DFT results

* gas-phase dissociation GeCl2(PMe3)⁻ → GeCl(PMe3)⁻ + Cl: ωB97M-V//ωB97X-D3(BJ) (remark: not checked against measurements) 0 K dissociation energy 4.11 eV
* zinc blende AlN doped with 25% Sb on the cation sites, 0 GPa, Al<sub>36</sub>Sb<sub>12</sub>N<sub>48</sub> quasirandom supercell, single configuration: r2SCAN+rVV10 volume per cation site 23.69 Å3
* gaseous AlMe2(OAc)⁺, doublet, cation of: (acetato)dimethylaluminium: ωB97X-D3(BJ) Hirshfeld charge of the aluminum atom 0.69 e, minimum Hirshfeld partial charge on any one CH3 ligand 0.00 e, highest Hirshfeld charge on any one methyl ligand 0.29 e, Hirshfeld charge on the acetato ligand 0.02 e, Hirshfeld spin density on Al 0.12, lowest integrated Hirshfeld spin density on a single CH3 ligand 0.14
* beta-Ga<sub>2</sub>O<sub>3</sub>, Fe-for-Ga substitution, charge +1, spin 2, on the Ga site with 6 O at a mean 2.00 Å, about C1 symmetry, nucleus: Ga with 6 O at 1.92 to 2.15 Å, 3.11 Å from the atom with the most spin: PBEsol on HSE06 geometries (remark: the ground state is unsure) ⁶⁹Ga quadrupole coupling constant 11.0 MHz, atomic spin population (Voronoi partitioning) 0.003 electrons
* gas-phase reaction ZnMe(OiPr) → ZnHMe + Me2CO: transition-state theory on CCSD(T)//PBE0-D3(BJ) (remark: not checked against measurements) lg(k∞/s⁻¹) at T = 200 °C -2.2, lg(k∞/s⁻¹) at T = 300 °C 0.6, lg(k∞/s⁻¹) at T = 400 °C 2.5
* gaseous MoCp(allyl), name: (allyl)(cyclopentadienyl)molybdenum: ωB97M-V without VV10//ωB97X-D3(BJ) (remark: not checked against measurements; a ground state's spin is unsure) average static electronic dipole polarizability 19.1 Å3
* WC (tungsten carbide) (#187): r2SCAN a-axis lattice constant 2.917 angstrom, c 2.839 angstrom [expt.: a = 2.9, c = 2.8 Å (hexagonal)]
* In-Ga-O in the amorphous phase (In:Ga at. ratio 1:1), O atom (bonded to 2 In and 1 Ga; to 3 In and 1 Ga without the defect; 2.14 Å from the defect) at interstitial H (charge +1; as a hydroxyl; nearest metals In at 2.6 Å, In at 2.7 Å, In at 2.7 Å, In at 3.0 Å and Ga at 3.0 Å): r2SCAN (remark: such values missed their lab check; a learned potential made the glass; includes a lasting rearrangement of the glass) ¹⁷O NMR quadrupolar coupling parameter C_Q -1.70 MHz, η<sub>Q</sub> 0.64
* intermetallic Li<sub>2</sub>PdAl (#216): r2SCAN a-axis lattice constant 6.0675 angstrom [expt.: a = 6.033 Å (diffraction)]
* clean (001) face of TiSi<sub>2</sub> in the C54 structure, surface Ti atom (bonded to 7 Si, and to O of the adsorbate; 0.1 Å below the adsorbate-free surface's top heavy atom) beside reacted NO (split into N (on Si and Ti) and O (on Si and Ti)), coverage 0.64 × 10¹⁴ cm⁻²: RPBE ΔSCF on r2SCAN+rVV10 geometries (remark: its lab check passed, but had no case like this; the thin slab distorts; the surface is metastable, as it has a lower form; other products may be lower) Ti 2p3/2 binding energy shift relative to the substrate peak 0.38 eV
* Pca2₁ ZrO<sub>2</sub> with 6.25% Er on cation sites, compensated by vacancies on 1.56% of O sites, zero external stress, single Zr<sub>30</sub>Er<sub>2</sub>O<sub>63</sub> SQS cell, concerted ferroelectric switching via tetragonal geometry: PBEsol (remark: the same calculation in r2SCAN+rVV10 missed its lab check; real films switch at far lower fields) theoretical intrinsic coercivity from the steepest slope of the polarization-reversal path, forward 7.6 MV/cm, homogeneous-switching coercive field from the path's steepest slope, backward 6.1 MV/cm
* reduced-density amorphous InGaZnO<sub>4</sub> (ρ = 5.53 g cm⁻³), H atom (of a hydroxyl; nearest O at 1.010 and 1.62 Å; its O has Ga at 1.89 Å (which has 4 O), In at 2.16 Å (6 O)) at interstitial H (charge -1; as a hydroxyl; nearest metals Ga at 2.3 Å, Zn at 2.6 Å, In at 2.8 Å, In at 2.8 Å and Zn at 2.9 Å): r2SCAN (remark: such values missed their lab check, which had only other elements; a learned potential made the glass; it may ionize in a larger cell; metals trap two of the electrons, and in HSE06 such forms are almost never as stable as charge +1; includes a lasting rearrangement of the glass) ²H QCC (C_Q) 0.170 MHz, η<sub>Q</sub> 0.12
* H-passivated Si<sub>0.5</sub>Ge<sub>0.5</sub>(001)-2×1, except at the reaction site, pseudomorphic to Si with −2.0% in-plane strain, reaction SiH2Cl2(g) → SiH2Cl* + Cl* (dissociative adsorption) at the two atoms of one dimer (bare Si and bare Si), in-plane supercell area 2.36 nm²: rev-vdW-DF2//r2SCAN+rVV10 (remark: not checked against measurements; one random arrangement of the alloy) adsorption energy of the reactant before it reacts (negative values mean binding) -0.37 eV, energy change on going from the separated reactants to the product -2.15 eV
* amorphous Al<sub>2</sub>O<sub>3</sub> film surface with an areal OH density of 7.2/nm², inhibitor layer of octylphosphonic acid (bound by OctPO3H2 → OctPO3H2*), 1.11 nm² supercell, coverage of 0.9 molecules/nm²: transition-state theory on rev-vdW-DF2//r2SCAN+rVV10 (remark: r2SCAN+rVV10 missed its lab check on layers' densities and losses; one patch of a glass that a learned potential made; some protons have moved; the slab has a lower form) log10 k<sub>des</sub> (k<sub>des</sub> in s⁻¹) for desorption of the intact molecule at 150 °C -5.9, log10 k<sub>des</sub> (k<sub>des</sub> in s⁻¹) for desorption of the intact molecule at 250 °C -0.4, log10 k<sub>des</sub> (k<sub>des</sub> in s⁻¹) for desorption of the intact molecule at 350 °C 3.3, log10 k<sub>des</sub> (k<sub>des</sub> in s⁻¹) for desorption of the intact molecule at 450 °C 6.0
* Si, S-Cl pair (S<sub>Si</sub>–Cl<sub>i</sub>), charge 0, spin 1/2, about Cs symmetry, nucleus: Si with 4 Si at 2.35 to 2.36 Å, 3.4 Å from the atom with the most spin: HSE06 (remark: the isotropic part lacks core polarization) A<sub>iso</sub>(²⁹Si) -33.1 MHz, anisotropic part b of the silicon-29 hyperfine interaction (where A∥ = a + 2b) 1.48 MHz
* H2 adsorbed on Si-terminated tetragonal MoSi2(112) precovered with 14.5 O per nm², 1.24 nm² cell: r2SCAN+rVV10//rev-vdW-DF2 (remark: the same calculation in rev-vdW-DF2 missed its lab check on clean surfaces; the surface itself rearranges; the layer has a lower arrangement that the search missed; may include a further rebuilding of the surface) E<sub>ads</sub> (negative if bound) -0.10 eV, adsorption energy relative to that on the clean surface (positive = destabilized) -0.04 eV
* brookite TiO<sub>2</sub>: rev-vdW-DF2 V/N 10.8 Å^3/atom [expt.: volume 10.72 Å³/atom (diffraction)]
* Hf<sub>0.5</sub>Zr<sub>0.5</sub>O<sub>2</sub>:Be (6.25 cat%) in the monoclinic P21/c phase with compensating V_O on 3.12% of sites, 0 GPa, Hf<sub>15</sub>Zr<sub>15</sub>Be<sub>2</sub>O<sub>62</sub> quasirandom supercell, single configuration: r2SCAN+rVV10 (remark: not checked against measurements) energy relative to the polar orthorhombic Pca2_1 phase -35.4 meV per formula unit
* amorphous SiO<sub>2</sub> film surface with an areal OH density of 4.1/nm², reaction O-H* + Hf(MeCp)2Me(OMe) → O-Hf(MeCp)2(OMe)* + CH4 (Hf(MeCp)2Me(OMe) = methoxo(methyl)bis(methylcyclopentadienyl)hafnium) at a full inhibitor layer of acetic acid (bound by AcOH + OH* → C2H3O2* + H2O; 3.4 per nm²), in-plane cell area 1.45 nm²: optB88-vdW//r2SCAN+rVV10 (remark: not checked against measurements; a spectator ligand has slipped on or left its metal; one patch of a glass that a learned potential made; the slab has a lower form) energy of the adsorbed products relative to the separated reactants -1.36 eV, reaction energy to the fully separated products, referenced to the separated reactants -1.16 eV
* cyclo[C(CH2CH3)CH2CH2CH2CHCH] adsorbed on Ru(0001): r2SCAN+rVV10//rev-vdW-DF2 (remark: the same calculation in rev-vdW-DF2 missed its lab check) E<sub>form</sub> using CH<sub>4</sub> gas and H<sub>2</sub> gas as references 5.26 eV
* slab model of the tetragonal ZrO<sub>2</sub> (110) surface (P42/nmc, free-standing, 7 cation layers), Miller indices referred to a 3.6 × 3.6 × 5.2 Å cell, clean surface: r2SCAN+rVV10 (remark: not checked against measurements) parent bulk phase energy with the monoclinic (P21/c) bulk set to zero 60.9 meV per cation
* an extra Cu atom in amorphous W2N, relaxed from the largest voids, mean over sites: RPBE on r2SCAN geometries (remark: the same calculation in r2SCAN missed its lab check; a learned potential made the glass; other atoms move most in some hops; the glass settled further at some sites; a lower path may be missing; single hops understate the barrier to diffusion) single-hop diffusion barrier, easiest hop 0.91 eV, solution energy at the saddle point of the lowest-barrier hop, relative to bulk Cu 1.89 eV
* Mg and Ta co-doped wurtzite AlN (16.7% and 8.33% of cation sites, respectively), (0001) film, +3% biaxial strain, one Al<sub>36</sub>Mg<sub>8</sub>Ta<sub>4</sub>N<sub>48</sub> SQS: LDA (remark: not checked against measurements) unit-cell parameter a 3.258 angstrom, lattice parameter c 4.830 angstrom
* intermetallic AuAl<sub>2</sub> (#225), F at an interstitial site, lowest-energy site, F referenced to HF with H<sub>2</sub> as by-product: r2SCAN+rVV10 on rescaled r2SCAN geometries (remark: not checked against measurements) solution energy without ZPE correction 0.80 eV, ZPE-corrected solution energy (ZPE from r2SCAN) 0.74 eV